Calculated properties

formula & symmetry & case & theory & remark & V/N [Å^3/atom] & experiment \\
\hline
delafossite CuScO2 & R-3m & - & GGA-PBEsol & - & 12.5 & volume 12.75 Å³/atom (diffraction) \\
rhombohedral NiCaBr6 & R-3, no. 148 & - & SCAN+rVV10 & - & 26.9 & - \\
Ca2MgS3 & P-3m1 & - & r²SCAN & - & 21.3 & - \\
monoclinic IrZnLa2O6 & P2_1/c, no. 14 & at p = 5 GPa & GGA-PBEsol & - & 12.1 & - \\
monoclinic Pt2S2SeTe & P2_1/m, no. 11 & - & r2SCAN+D3(BJ) & - & 21.2 & - \\
tetragonal NbCaNO2 & I4/mcm, no. 140 & - & PET-OMat-S (machine-learned potential) & - & 12.6 & - \\
rhombohedral InScTe2 & R-3m, no. 166 & - & GGA-PBEsol & - & 29.0 & - \\
orthorhombic Pt3Se & Cmcm, no. 63 & - & GGA-PBEsol & - & 16.1 & - \\
YVNO & P4/mmm & - & GGA-PBEsol & - & 11.9 & - \\
orthorhombic CaTa3N & Cmcm, no. 63 & - & MACE-MPA-0 (machine-learned potential) & - & 16.9 & - \\
tetragonal Sn4AuNi & P4/mmm, no. 123 & - & GGA-PBEsol & - & 22.3 & - \\
tetragonal CuFr2Br5 & P4/mmm, no. 123 & - & mBEEF & - & 41.4 & - \\
TaWRhNi5 & Amm2 & - & HSE06 & - & 12.2 & - \\
monoclinic Zn3Sb2 & C2/m, no. 12 & under biaxial strain of -1.2% in the (010) plane & GGA-PBEsol & - & 24.0 & - \\
monoclinic Sn3GaNi2Ca2 & Cm, no. 8 & at p = 0.5 GPa & r²SCAN & - & 20.5 & - \\
Pt5Cu3 & P4/mmm & - & GAM & - & 14.6 & - \\
monoclinic Au9CuAg2 & C2/m, no. 12 & under biaxial strain of +0.75% in the (100) plane & EAM (force field) & - & 16.6 & - \\
monoclinic LiCsO2 & C2/c, no. 15 & - & SevenNet-l3i5 (machine-learned potential) & doubtful: it relaxed to a cell whose proportions differ from the given one's by over 8% & 21.7 & - \\
trigonal MgAs2O6 & P-31m, no. 162 & - & vdW-DF2 & - & 10.8 & - \\
monoclinic As2S3 & P2_1/m, no. 11 & - & SOGGA & - & 20.8 & As2S3 (P21/c): volume 23.38 Å³/atom (diffraction) \\
Rh3Ag2Cu2 & I4mm & - & GGA-PBEsol & - & 13.8 & - \\
orthorhombic ReTiV2S8 & Amm2, no. 38 & - & rVV10 & - & 18.2 & - \\
Ca2GeSe4 & P21/m & - & r²SCAN & - & 26.3 & - \\
monoclinic MnTa3O8 & Cm, no. 8 & - & r²SCAN & not the ground state & 13.5 & - \\
Cd2FeHgTe4 & Pmm2 & +1.5% uniaxial strain along [010] & PET-OMat-S (machine-learned potential) & - & 34.6 & - \\
tetragonal Pb4CdS5 & I4/mmm, no. 139 & - & HSE06 & - & 25.8 & - \\
rhombohedral Pb4HgS5 & R-3m, no. 166 & - & MACE-MPA-0 (machine-learned potential) & - & 25.9 & - \\
gamma-N & - & - & LDA & - & 16.7 & - \\
orthorhombic PF3 & Ama2, no. 40 & at p = 8 GPa & r2SCAN+D3(BJ) & - & 12.0 & - \\
monoclinic NbTaIn2O8 & P2, no. 3 & - & PET-MAD-S 1.6 (machine-learned potential) & - & 12.0 & - \\
AgS & C2/c & - & PET-MAD-S 1.6 (machine-learned potential) & - & 20.5 & - \\
rock-salt SnTe & - & - & HSE12 & - & 31.9 & volume 31.11 Å³/atom (diffraction) \\